First-principles data

Mn3WN4 (Pmn21), compare: mixture
functional: RPBE
RPBE equilibrium volume: 12.80 Å3/atom
RPBE formation energy: -0.215 eV per atom
largest magnetic moment on any atom in GGA-RPBE: 3.51 μ_B

cubic Zr3Pt3Sb4 (#220), compare: mixture
functional: RPBE
RPBE equilibrium volume: 21.72 Å3/atom
RPBE formation energy: -0.781 eV per atom

trigonal Ba5Pa4O15 (#165), compare: mixture
functional: RPBE
RPBE equilibrium volume: 18.15 Å3/atom
RPBE formation energy: -3.189 eV per atom

hexagonal CuSe (copper(II) selenide) (#186), compare: structure
functional: RPBE
RPBE equilibrium volume: 21.60 Å3/atom
RPBE formation energy: -0.076 eV per atom
experiment: CuSe (P63/mmc): volume 19.31 Å³/atom (diffraction), formation enthalpy -39.5 kJ/mol, or -0.205 eV/atom (298 K)

cubic Sc2Ni (#227), compare: structure
functional: RPBE
RPBE equilibrium volume: 19.17 Å3/atom
RPBE formation energy: -0.346 eV per atom